[r2SCAN+U] CuMoO₄ in P2₁/c, No. 14: average volume per atom = 16.1 A^3/atom [observed: CuMoO4 (P-1): volume 11.13 Å³/atom (diffraction)]
[r2SCAN] SrCoSiH in P4/nmm, No. 129: average volume per atom = 16.6 A^3/atom
[r2SCAN+U+rVV10] CuTaCOF6 in P213: average volume per atom = 16.9 A^3/atom
[r2SCAN] WFe₇Al₁₈Si₄ in R3, No. 146: average volume per atom = 14.0 A^3/atom